Simulation summary

| Compound | Space group | System | Functional | Remark | Result | experimental value |
|---|---|---|---|---|---|---|
| PtS | P42/mmc | - | SG4 | - | volume per atom 18.2 Å^3/atom | volume = 18.36 Å³/atom (diffraction) |
| IrAg7 | Fm-3m | +1.5% biaxial strain in the (001) plane | DFT (r2SCAN) | - | ρ 11.67 g/cc; mean NN distance 2.861 Å; min. Ir–1NN distance 2.861 Å; longest center-to-vertex distance in the Ir coordination polyhedron 2.914 Å; lattice strain Δd/d0 of the (001) planes -2.220 % | - |
| Na2Sb2Th | P-3m1 | - | DFT (r2SCAN) | without LO-TO splitting | highest-frequency Γ mode without LO–TO splitting 177 cm^-1 | - |
| Au3CaLu2 | P4/mmm | - | DFT (PBEsol) | - | bulk modulus B 82 GPa | - |
| 4H-CSi | P63mc | -3.6% biaxial strain parallel to (0001), zero out-of-plane strain | DD-RSH-CAM | - | computed E_gap 3.13 eV | unstrained CSi (4H, P63mc): band gap = 3.3 eV (approximate) |
| CuMgPd2 | P4/mmm | with the lattice vectors of MgPtPd2 | DFT (r2SCAN) | - | mean NN distance 2.772 Å; average of the 12 shortest interatomic distances from the Cu site 2.779 Å | - |
| Rh2Ti | P63/mmc | - | N12 | - | N(E) within ~0.2 eV of EF 0.610 states/eV per atom | - |
| AsCa3ClMgSe2 | Immm | - | DFT (PBEsol) | - | mean high-frequency relative permittivity 6.606; static refractive index n(0) averaged over directions 2.570 | - |
| Pb6SSe5 | C2/m | +0.5% biaxial strain in the (100) plane | hybrid DFT (HSE06) | - | unit-cell edge length a 7.488 Å; lattice constant b 13.09 Å; cell parameter along the c axis 7.557 Å; ρ 7.952 g/cc; mean NN distance 3.041 Å; min. Se–1NN distance 3.066 Å | - |
| AgHfNi | I4mm | - | HSE12s | - | computed E_gap 0.00 eV | - |
| MoTaTiW | Pmmm | - | HSEsol | - | lowest zone-center optical phonon frequency (negative if imaginary) 128.4 cm^-1 | - |
| Br6MgSn | R-3 | - | PET-MAD-S 1.6 (machine-learned potential) | - | volume per atom 28.7 Å^3/atom | - |
| Mn5Mo | C2/m | - | r2SCAN+rVV10 | doubtful | formation energy from the elements 0.17 eV per atom | - |
| Nb7Pt | P4/mmm | - | SG4 | without LO-TO splitting | highest-frequency Γ mode without LO–TO splitting 251 cm^-1 | - |
| TaMo3C2N2 | P3m1 | - | DFT (LDA) | - | computed E_gap 0.00 eV | - |
| CuNbRu | P63/mmc | with the lattice vectors of NbRuIr | WC | - | N(E) within ~0.2 eV of EF 0.856 states/eV per atom | - |